First-principles data

Pb2ZnSSe2 (I-4m2) was studied in MACE-MPA-0 (machine-learned potential) (remark: without LO-TO splitting), where its highest phonon wavenumber at q = 0 (without LO–TO splitting) equals 220 cm^-1. Within GGA-PBEsol, Heusler Ni2ZnGe is found to have an atomic volume of 12 Å^3/atom. Within MACE-MPA-0 (machine-learned potential), Al5N2P2As (I-4m2) (remark: doubtful: it relaxed to a cell whose proportions differ from the given one's by over 8%) is found to have a GH of 36.96 GPa, a Hill Young's modulus EH of 99.19 GPa, an elastic constant C11 of 137.3 GPa, an elastic constant C12 of 70.84 GPa, an elastic constant C13 of 97.63 GPa and an elastic constant C33 of 146.9 GPa. Within HSE, Sb2Os2O7 (Fd-3m) is found to have a calculated energy gap of 0.3 eV. Within SevenNet-0 (machine-learned potential), HfNbO4 (P21/c) is found to have a lowest ω_opt(Γ) (< 0 if imaginary) of 34.82 cm^-1. Ge3N4 (P31c) (-2% biaxial strain in the (0001) plane) was studied in r²SCAN, where its lattice parameter along the a axis equals 8.057 angstrom, its lattice parameter c equals 6.025 angstrom, its ρ equals 5.372 g cm⁻³, its average nearest-neighbor distance equals 1.819 angstrom, its shortest Ge–X distance (X in the first shell) equals 1.809 angstrom and its first-shell Ge bond distance (max.) equals 1.842 angstrom. Experimentally, unstrained Ge3N4 (P31c) has a = 8.202, c = 5.941 Å (powder). Experimentally, unstrained Ge3N4 (α, P31c) has a density of 5.25 g/cm³. Ga2Ir (P4/mmm) (on the lattice of Ga2Cu) was studied in GGA-PBEsol, where its average nearest-neighbor distance equals 2.502 angstrom and its ⟨dNN⟩ (Ir site, 8-fold coordination) equals 2.502 angstrom. CoCuAl3 (P3m1) was studied in GGA-PBEsol, where its ρλ along the c-axis equals 24.08 10⁻¹⁶ Ω m². Within GGA-PBEsol, Ca3AlNbO7 (I4mm) is found to have a ρ of 4.021 g cm⁻³, an average nearest-neighbor distance of 2.006 angstrom, a lattice parameter along the a axis of 3.836 angstrom, a lattice parameter c of 19.76 angstrom and a first-shell ⟨d⟩ at the Ca site of 2.565 angstrom. Within SevenNet-0 (machine-learned potential), ordered Ga0.5Al0.5N (P3m1) (+3.6% uniaxial strain along [1-100]) is found to have a total energy per atom referenced to zero strain of 11.63 meV/atom and a uniaxial stress (+ tensile, − compressive) of 9.383 GPa. WPbS2Se2 (P3m1) was studied in r2SCAN+rVV10 (remark: doubtful: it includes the strain energy of another functional's geometry), where its heat of formation equals -0.2 eV/atom. Al2AsSb (P-4m2) was studied in WC, where its atomic volume equals 26 Å^3/atom. Within RPBE, BaSrHfZrO6 (P2/m) (at 8 GPa) is found to have a directionally averaged hole effective mass (harmonic mean) of 1.509 m_0. NbMoS4 (P-6m2) was studied in GFN1-xTB (tight binding) (remark: doubtful: it relaxed to a cell whose proportions differ from the given one's by over 8%), where its atomic volume equals 17 Å^3/atom. Within GFN1-xTB (tight binding), AlB3N4 (Imm2) (at 3 GPa) (remark: doubtful) is found to have a directionally averaged hole effective mass (harmonic mean) of 1.316 m_0. Within LAK, corundum-type In2O3 (R-3c) (+1.2% biaxial strain in the (0001) plane) is found to have an atomic volume of 13 Å^3/atom. Experiment gives unstrained In2O3 (R-3c) a volume of 12.61 Å³/atom (diffraction). Cd5S2Se2Te (R3m) was studied in PET-OMat-S+D3(BJ) (machine-learned potential) (remark: without LO-TO splitting), where its highest phonon wavenumber at q = 0 (without LO–TO splitting) equals 283 cm^-1. Within GGA-PBE, ZrN (P63/mmc) is found to have a heat of formation of -1.7 eV/atom. Experimentally, ZrN (Fm-3m) has a formation enthalpy of -368.4 kJ/mol (298 K). Ag2CuSn (Pmn21) was studied in PBE+D3, where its density of states N(E) averaged over approximately EF ± 0.2 eV equals 0.274 states/eV per atom. Within PET-MAD-S 1.6 (machine-learned potential), ZnSiN2 (P21/c) is found to have a bulk modulus B0 of 182 GPa. Within SCAN, CdSn2Se2Te (C2/c) (C2 order with 56% unlike pairs) is found to have a density of states N(E) averaged over approximately EF ± 0.4 eV of 0.100 states/eV per atom. In2GaAlO6 (P-6m2) (+1% biaxial strain in the (11-20) plane) was studied in MACE-MPA-0 (machine-learned potential), where its atomic volume equals 12 Å^3/atom. Within PET-OMat-S (machine-learned potential), Co4Fe2InGe (P4/nmm) is found to have a lowest ω_opt(Γ) (< 0 if imaginary) of 84.66 cm^-1. Within WC, CaCdPF (P4/nmm) is found to have a CBM effective mass of 0.23 m_0.